{"compound": "Y2HfTiO7", "space_group": "Cm", "system": "-2% biaxial strain in the (010) plane", "method": "HSE03", "calculated band gap [eV]": 5.6}
{"compound": "SiSn", "space_group": "P3m1, no. 156", "method": "PBEsol", "calculated band gap [eV]": 0.3}
{"compound": "MoSSe", "space_group": "P6₃mc, no. 186", "expt.": "MoSSe (Janus 1H monolayer, P3m1): optical gap 1.75 eV (monolayer, 77 K, photoluminescence)", "method": "HSE06@PBE", "calculated band gap [eV]": 1.1}
{"compound": "K₃ClI₂", "space_group": "P3̄m1, no. 164", "system": "(112̄0)-plane biaxial strain: +2.4%", "method": "GW (G0W0 from PBE)", "calculated band gap [eV]": 5.9}
{"compound": "Mg2PBr", "space_group": "R3m", "system": "on the lattice of Mg2PI", "method": "LDA", "calculated band gap [eV]": 0.3}
{"compound": "Al₂SeS", "system": "2D sheet, in the Ga₂SeS lattice", "method": "PBEsol", "calculated band gap [eV]": 2.0}
{"compound": "Al₂GaIn₃N₆", "space_group": "Cm, no. 8", "system": "(001)-plane biaxial strain: -2.4%", "method": "HSE06@PBE", "calculated band gap [eV]": 2.0}
{"compound": "Ga2AlP3", "space_group": "I-4m2", "system": "-2.4% biaxial strain in the (001) plane", "method": "GW (G0W0 from PBEsol)", "calculated band gap [eV]": 2.1}
{"compound": "rutile tin(IV) oxide", "space_group": "P4₂/mnm, no. 136", "expt.": "band gap 3.6 eV (tetragonal)", "method": "SCAN", "calculated band gap [eV]": 1.6}
{"compound": "AlGaO₃", "space_group": "R32, no. 155", "expt.": "AlGaO3 (alloy, R-3c): band gap 6.45 eV (film, XPS energy-loss onset)", "method": "HSE06@PBE", "calculated band gap [eV]": 5.8}
{"compound": "ReMo₃Te₈", "space_group": "Pmm2, no. 25", "method": "optB88-vdW", "calculated band gap [eV]": 0.0}
{"compound": "CaMg₂PBi", "space_group": "P3m1, no. 156", "system": "(112̄0)-plane biaxial strain: +2.4%", "method": "PBE", "calculated band gap [eV]": 0.4}